At the rVV10 level, C6H16I2N2Pd (C2/c) (under 1 GPa) shows a theoretical band gap E_g of 1.49 eV.

At the PET-OMat-S (machine-learned potential) level, LaKSeTe (R3m) shows an elastic constant C44 of 16.07 GPa, a Hill-averaged Poisson ratio of 0.252, a speed of sound (longitudinal, polycrystalline) of 3.348 km s⁻¹, a polycrystalline transverse sound velocity of 1.929 km s⁻¹ and a Debye characteristic temperature from elastic data of 192.8 K.

According to DD-r2SCANH, C22H12N2O2S (P-1) (under 1 GPa) has a theoretical minimum vertical band gap of 2.246 eV.

According to PBEsol, Cs2Hg2Br2I3Cl (Pm) (under uniaxial strain of +1.6% in the [001] direction) has a theoretical minimum vertical band gap of 2.062 eV.

At the r2SCAN level, L12 ScGa3 (Pm-3m) shows an average volume per atom of 16.9 A^3/atom. Experimentally, it has a volume of 17.17 Å³/atom (diffraction).

At the PET-OMat-S (machine-learned potential) level, the Co-Ag-Cu compound Co3AgCu4 (P2/m) shows a frequency of the lowest Γ-point optical mode (negative values denote imaginary frequencies) of 87.52 cm^-1.

According to QSGW, rubidium palladium hydride (Rb2PdH6) (Fm-3m) ((001)-plane biaxial strain: +1%) has a theoretical band gap E_g of 6.56 eV.

At the PBEsol level, YZrNO2 (I212121) (under 8 GPa) shows a theoretical band gap E_g of 2.24 eV.